{"compound": "GdGe2MgPt", "space_group": "I-4m2", "method": "PBEsol", "remark": "without LO-TO splitting", "highest Γ-point phonon frequency [1/cm]": 310}
{"compound": "HfMoSi4W2", "space_group": "Pm", "method": "LDA", "average DOS within approximately ±0.2 eV of the Fermi level [states/eV per atom]": 0.465}
{"compound": "AsIn3P2", "space_group": "C222", "method": "HSE06", "calculated E_g [eV]": 1.0}
{"compound": "FeN4 (iron tetranitride)", "space_group": "P-1", "system": "(001) biaxial strain, ε_∥ = -3%, ε_⊥ = 0", "method": "r²SCAN", "remark": "without LO-TO splitting", "highest Γ-point phonon frequency [1/cm]": 1281}
{"compound": "CdMgTe2", "space_group": "R3m", "method": "vdW-DF3-opt2", "calculated direct gap E_g,dir [eV]": 1.205}
{"compound": "SSeSr2", "space_group": "P4/mmm", "method": "r²SCAN-L", "calculated direct gap E_g,dir [eV]": 2.616}
{"compound": "Ag4Ni", "space_group": "Fmmm", "method": "MACE-MPA-0 (machine-learned potential)", "volume per atom [Å³/atom]": 17}
{"compound": "Cs2MoBr6", "space_group": "Fm-3m", "method": "LDA", "magnetic moment per atom [μB per atom]": 0.2}
{"compound": "MnPt", "space_group": "Pmma", "method": "PBEsol", "remark": "not the ground state", "average DOS within approximately ±0.2 eV of the Fermi level [states/eV per atom]": 0.544, "electron spin polarization in an energy window around E_F [%]": -12.12, "largest local spin magnetic moment μ_spin [μB]": 3.849, "experiment": "MnPt (P4/mmm): ordered moment = 4.3 μB (for Mn, neutron diffraction)"}
{"compound": "AgCaClS", "space_group": "R-3m", "method": "PET-OMat-S+D3(BJ) (machine-learned potential)", "remark": "without LO-TO splitting", "highest Γ-point phonon frequency [1/cm]": 296}
{"compound": "GaYZn", "space_group": "P6_3mc", "method": "PET-OMAD-S (machine-learned potential)", "bulk elastic modulus [GPa]": 76}
{"compound": "MgAgBi", "space_group": "P63mc", "method": "mBEEF", "average DOS within approximately ±0.2 eV of the Fermi level [states/eV per atom]": 0.217}
{"compound": "Ti2Sn3S4Se6", "space_group": "P3m1", "method": "rVV10", "volume per atom [Å³/atom]": 24}
{"compound": "As3Hf2Si", "space_group": "P-4m2", "method": "LDA", "calculated E_g [eV]": 0.0}
{"compound": "Au3InSc4", "space_group": "R-3m", "system": "P = 3 GPa", "method": "HSE06", "remark": "without LO-TO splitting", "highest Γ-point phonon frequency [1/cm]": 233}
{"compound": "LaNbO4 (lanthanum niobate)", "space_group": "I4_1/a", "system": "biaxially strained by +0.8% in the (001) plane", "method": "TM", "calculated E_g [eV]": 4.2, "experiment": "unstrained LaNbO4 (monoclinic fergusonite, C2/c): band gap = 4.35 eV (powder, UV-vis diffuse reflectance)"}